[GGA-PBEsol] CdTe, (111) in-plane biaxial strain of +0.75%: energy relative to the unstrained cell = 0.747 meV/atom, mean in-plane stress, positive in tension = 0.551 GPa
[GGA-PBEsol] Ru, at p = 1.5 GPa (remark: without LO-TO splitting): highest zone-center phonon frequency = 269 cm-1
[PET-OMAD-S (machine-learned potential)] MgCdSe2 (R-3m): volume = 21 Å³/atom
[GGA-PBEsol] Ag₂CdMg (P4/mmm): density = 8.181 g/cm³, mean distance to the nearest neighbour = 2.864 Å, mean distance from Mg to its 8 nearest neighbours = 2.864 Å, mean distance from Cd to its 8 nearest neighbours = 2.864 Å
[GGA-PBEsol] SnTa₃ (Pm-3n): volume = 18 Å³/atom; vs measured: volume = 18.36 Å³/atom (diffraction)
[WC] BeZnS2 (P3m1), +3% uniaxial strain along [0001] (remark: doubtful): mean electron effective mass = 0.24 m_e
[DFT-LDA] CuAu-ordered AlGaN₂ (P-4m2), (001) in-plane biaxial strain of +2.4%: energy relative to the unstrained cell = 9.671 meV/atom, mean in-plane stress, positive in tension = 6.056 GPa
[GGA-PBEsol] cubic antiperovskite PbSr₃O: shear modulus (Hill average) = 37.70 GPa, Young's modulus (Hill average) = 89.02 GPa, elastic constant C11 = 92.09 GPa, elastic constant C12 = 23.61 GPa, elastic constant C44 = 40.21 GPa, Poisson's ratio (Hill average) = 0.180
[MACE-MPA-0 (machine-learned potential)] Sn₂CuAg (Pmm2): formation energy = 0.1 eV/atom
[GGA-PBE] zincblende AlP (F-43m): shear modulus (Hill average) = 47.23 GPa, Young's modulus (Hill average) = 119.0 GPa, elastic constant C11 = 125.7 GPa, elastic constant C12 = 60.96 GPa, elastic constant C44 = 60.82 GPa, highest zone-centre vibration of the computed cell = 427.0 cm⁻¹
[GW (G0W0@PBEsol)] PdZrSi (F-43m): theoretical smallest direct gap = 1.752 eV
[SCAN] Ag (Fm-3m): density of states within about 0.4 eV of the Fermi level = 0.265 states/eV per atom
[r2SCAN+rVV10] AlInScN₃ (P3m1): formation energy = -1.2 eV/atom
[GGA-PBEsol] WHfSi (P3m1): elastic constant C13 = 147.7 GPa, elastic constant C33 = 257.2 GPa, elastic constant C44 = 87.46 GPa, Drude plasma energy (mean over directions) = 3.514 eV, Drude plasma energy (in the basal plane) = 3.767 eV, Drude plasma energy (along c) = 2.943 eV
[GGA-PBEsol] Ba₂PI (R-3m): elastic constant C13 = 20.03 GPa, elastic constant C33 = 41.34 GPa, elastic constant C44 = 17.93 GPa, Poisson's ratio (Hill average) = 0.274, longitudinal speed of sound in a polycrystal = 3.252 km/s, transverse speed of sound in a polycrystal = 1.816 km/s
[GGA-PBEsol] Al₂AsSb (P-4m2), uniaxially strained by +2.4% along [001] (remark: without LO-TO splitting): highest zone-center phonon frequency = 356 cm-1